crystal	space group	case	method	remark	result	experiment
YScInN3	I4mm	(110) surface, 4.7 Å film	PBEsol	-	EA 3.00 eV	-
CuLiO	I4/mmm	substitutional Cd impurity at the Li site, 1-in-12 replacement	PBE	-	ΔE_sub 2.78 eV	-
(100)-oriented ordered Cd0.5Zn0.5F2 surface	Cmmm	13.9 Å slab	PBE0@PBE	-	ionization potential (IP) 10.41 eV	-
BaSrTi2O6	Amm2	F substituting for O (site 2 of 4), 16.7% F	r2SCAN	-	calculated largest energy gap near the Fermi level 2.507 eV; calculated HOMO-LUMO gap 0.000 eV	Ba0.5Sr0.5TiO3 (alloy, Pm-3m): optical gap = 3.05 eV (film, spin-coated at 5500 rpm on Si, annealed at 850 C, Tauc plot from reflectance)
hexagonal Li3Sb	P63/mmc	(0001) surface, 8.3 Å film	PW91	-	calculated energy gap 1.15 eV	Li3Sb (hexagonal, P63/mmc): band gap = 1.0 eV (n-type)
hexagonal nickel(II) selenide	P63/mmc	substitutional Fe impurity at the Ni site, 1-in-16 replacement	LDA	doubtful	a 3.615 Å; c 5.043 Å; average of the 8 shortest interatomic distances from the doping site 2.435 Å; lattice volume change on a per-atom basis -0.322 %	-
ordered PtS0.25SeTe0.75	P3m1	-	PBE+D3(BJ)	-	density of states within about 0.4 eV of the Fermi energy 0.332 states/eV per atom	-
(11-20)-oriented 1T-nickel ditelluride surface	P-3m1	9.7 Å slab	PBE	-	surface energy per unit area 0.52 J/m2	-
Nb6PbSi	Pm-3	-	PET-OMat-S (machine-learned potential)	-	isotropic shear modulus μ (Hill approximation) 55.00 GPa; Hill-averaged Young's modulus 147.2 GPa; ω_max(Γ) of the simulation cell 235.7 1/cm; VRH Poisson's ratio 0.338; polycrystalline longitudinal sound velocity 4.983 km s⁻¹; transverse acoustic velocity v_T in polycrystalline form 2.466 km s⁻¹	-
PbCdMg10	P-62m	-	MACE-MPA-0 (machine-learned potential)	-	bulk modulus 37 GPa	-
TiWGe2Si2	F222	-	PBEsol	-	V/N 14.3 A^3/atom	-
Sn2CuAu	P3m1	-	PBE	-	density of states within about 0.4 eV of the Fermi energy 0.345 states/eV per atom	-
orthorhombic silicon diphosphide	Pbam	-	HSE06@PBE	-	calculated energy gap 1.85 eV	optical gap = 1.89 eV (300 K, optical absorption)
aluminium tantalate	I41md	-	HSE06@PBE	-	calculated lowest direct band-gap energy E_dir 4.576 eV	-
MoNb2N3	Cmcm	-	PBE	-	density of states within about 0.4 eV of the Fermi energy 0.319 states/eV per atom	-
(110)-oriented Au5Li2 surface	C2/m	8.0 Å slab	PBE	-	electron work function 4.52 eV	-
BaSr2Ti3O9	P-3m1	V substituting for Ti (site 2 of 2), 1 in 6	PBEsol	-	a 5.524 Å; c 6.763 Å; average of the 6 shortest interatomic distances from the doping site 1.913 Å; lattice volume change on a per-atom basis -0.985 %	-
(10-10)-oriented NiAs-type vanadium monophosphide surface	P63/mmc	8.0 Å slab	PBEsol	-	surface energy per unit area 1.90 J/m2	-
(010)-oriented Sn8AuPd surface	C222	5.8 Å slab	vdW-DF-cx	-	electron work function 4.11 eV	-
IrRe3	I4/mmm	neutral Ir vacancy defect, 32-site supercell	r2SCAN	-	average displacement of first-nearest-neighbor atoms away from the defect site -0.048 Å; maximum host-atom displacement 0.071 Å	-
W2NbCN2	P-6m2	-2.4% biaxial strain in the (0001) plane, indexed on the ordered cell	PBE	-	density of states within about 0.4 eV of the Fermi energy 0.272 states/eV per atom	-
(010)-oriented marcasite-type copper diselenide surface	-	6.1 Å slab	PBEsol	-	avg. NN distance r_NN 2.423 Å; film thickness t from the outermost nuclear positions 4.495 Å; minimum interatomic distance 2.420 Å	-
ordered Al1.5Ga0.5O3	Cm	substitutional Ge impurity at the Ga site, 1-in-4 replacement	PBEsol0	-	calculated largest energy gap near the Fermi level 3.246 eV; calculated HOMO-LUMO gap 1.716 eV; net spin magnetic moment per cell 1 Bohr magnetons; highest spin magnetic moment among all atomic sites 0.214 Bohr magnetons	Al1.5Ga0.5O3 (alloy, R-3c): band gap = 7.88 eV (film, XPS energy-loss onset)
(001)-oriented Cu3PdAs2 surface	P-4m2	11.8 Å slab	LDA	-	density of states within about 0.2 eV of the Fermi energy 0.454 states/eV per atom	-
NbVN2	P3m1	-	PBE	-	a 3.107 Å; c 5.722 Å; density 5.965 g/cc; avg. NN distance r_NN 1.910 Å; minimum interatomic distance 1.842 Å	-
W3TaN4	C2	neutral W vacancy defect (site 1 of 3), 24-site supercell	PBE	-	average displacement of first-nearest-neighbor atoms away from the defect site 0.064 Å; maximum host-atom displacement 0.119 Å	-
SnHfSi2O8	Cmm2	substitutional Cl impurity at the O site (site 4 of 4), 1-in-16 replacement	PBE	-	a 6.869 Å; unit cell dimension b 6.337 Å; c 6.083 Å; average of the 3 shortest interatomic distances from the doping site 2.474 Å; lattice volume change on a per-atom basis 7.561 %	-
Sb2SeTe2	R3m	free-standing 2D crystal, 2 layers thick	HSE06	doubtful	ionization potential (IP) 4.70 eV	-
CoNiSi2	P21	(001) surface, 13.3 Å film	PBE	-	density of states within about 0.2 eV of the Fermi energy 0.481 states/eV per atom	-
InPt4Sb	C2/m	-	PBE	-	density of states within about 0.2 eV of the Fermi energy 0.393 states/eV per atom	-
AlB2-type LuB2	P6/mmm	-	PBEsol	-	a 3.212 Å; c 3.654 Å; density 9.996 g/cc; avg. NN distance r_NN 2.104 Å; average distance between Lu and its 12 nearest neighbours 2.603 Å	a = 3.246, c = 3.704 Å (hexagonal), density = 9.76 g/cm³ (hexagonal)
NbSSe	R3m	-	PBE+D2	doubtful: it includes the strain energy of another functional's geometry	heat of formation -0.96 eV atom⁻¹	-